{"formula": "In4AlAs3PSb", "sg": "P1", "xc": "PET-OMAD-S (machine-learned potential)", "bulk modulus B0 [GPa]": 55}
{"formula": "GaAlNP", "sg": "P3m1", "xc": "PET-OMat-S (machine-learned potential)", "bulk modulus B0 [GPa]": 98}
{"formula": "In2TeSe", "sg": "P3m1", "xc": "SevenNet-0+D3(BJ) (machine-learned potential)", "bulk modulus B0 [GPa]": 29}
{"formula": "Co3Au", "sg": "Pm-3m", "xc": "PBEsol", "bulk modulus B0 [GPa]": 214}
{"formula": "Pt4SiGe3", "sg": "Pm", "xc": "MACE-MPA-0 (machine-learned potential)", "bulk modulus B0 [GPa]": 155}
{"formula": "CdHgZn3S5", "sg": "R3m", "xc": "Stillinger-Weber (force field)", "bulk modulus B0 [GPa]": 84}
{"formula": "Cd6Zn4S6TeSe3", "sg": "P1", "xc": "Stillinger-Weber (force field)", "bulk modulus B0 [GPa]": 67}
{"formula": "MgSnAs2", "sg": "R3m", "xc": "SevenNet-l3i5 (machine-learned potential)", "bulk modulus B0 [GPa]": 43}
{"formula": "gray arsenic", "observed": "bulk modulus = 41.2 GPa (single crystal, single-crystal X-ray diffraction in helium at room temperature)", "xc": "rev-vdW-DF2", "bulk modulus B0 [GPa]": 49}
{"formula": "Ga3AlAs2PSb", "sg": "Pm", "xc": "PBEsol", "bulk modulus B0 [GPa]": 68}
{"formula": "In2Sb2S3Te3", "sg": "Cm", "xc": "PET-OMat-S+D3(BJ) (machine-learned potential)", "bulk modulus B0 [GPa]": 32}
{"formula": "LaYTaNbO8", "sg": "C2", "xc": "MACE-MPA-0 (machine-learned potential)", "bulk modulus B0 [GPa]": 128}
{"formula": "TiMoAlC", "sg": "P-3m1", "xc": "PBEsol", "bulk modulus B0 [GPa]": 173}
{"formula": "Cd3Mg2ZnS4Se2", "sg": "P3m1", "xc": "SevenNet-0 (machine-learned potential)", "bulk modulus B0 [GPa]": 51}
{"formula": "Pb2Cd2Se3S", "sg": "I4/mmm", "xc": "MACE-MPA-0 (machine-learned potential)", "bulk modulus B0 [GPa]": 49}
{"formula": "Y4As2S3", "sg": "P-6m2", "xc": "r2SCAN", "bulk modulus B0 [GPa]": 69}
{"formula": "Si2SnGe", "sg": "Pmm2", "xc": "PBE", "bulk modulus B0 [GPa]": 63}
{"formula": "Sn2SiGeO8", "sg": "P1", "xc": "PBEsol", "bulk modulus B0 [GPa]": 21}
{"formula": "RbSn4P3O12", "sg": "F-43c", "xc": "MACE-MPA-0 (machine-learned potential)", "bulk modulus B0 [GPa]": 21}
{"formula": "Mg8S6SeTe", "sg": "Cm", "xc": "SevenNet-l3i5+D3(BJ) (machine-learned potential)", "bulk modulus B0 [GPa]": 55}
{"formula": "β-tin(IV) nitride", "observed": "Sn3N4 (γ, spinel, Fd-3m): bulk modulus = 149 GPa (equation of state)", "xc": "SevenNet-l3i5 (machine-learned potential)", "bulk modulus B0 [GPa]": 105}
{"formula": "PdNiSi2", "sg": "P2_1/m", "xc": "PET-OMat-S (machine-learned potential)", "bulk modulus B0 [GPa]": 152}
{"formula": "Cd8Te6SeS", "sg": "F-43m", "xc": "PET-OMAD-S (machine-learned potential)", "bulk modulus B0 [GPa]": 43}
{"formula": "magnesium metasilicate (MgSiO3)", "sg": "C2/m", "observed": "MgSiO3 (perovskite, Pnma): bulk modulus = 261 GPa (298 K, isothermal)", "xc": "MACE-MPA-0 (machine-learned potential)", "bulk modulus B0 [GPa]": 170}
{"formula": "Sc3Ga2N5", "sg": "Immm", "xc": "PBE", "bulk modulus B0 [GPa]": 199}
{"formula": "SnPtSSe3", "sg": "C2/m", "xc": "rev-vdW-DF2", "bulk modulus B0 [GPa]": 39}
{"formula": "HfMoNi2Si8", "sg": "P2/m", "xc": "PBEsol", "bulk modulus B0 [GPa]": 153}
{"formula": "LaGeSi", "sg": "I-4m2", "xc": "PBE", "bulk modulus B0 [GPa]": 68}
{"formula": "Cu3VSe3S", "sg": "R3m", "xc": "PET-OMat-S (machine-learned potential)", "bulk modulus B0 [GPa]": 37}
{"formula": "CaPb3I8", "sg": "P-3m1", "xc": "PBE+D3(BJ)", "bulk modulus B0 [GPa]": 14}
{"formula": "Al4AsP3", "sg": "P-43m", "xc": "PBEsol", "bulk modulus B0 [GPa]": 83}
{"formula": "AgSbBr4", "sg": "P2/m", "xc": "PBE+D3(BJ)", "bulk modulus B0 [GPa]": 16}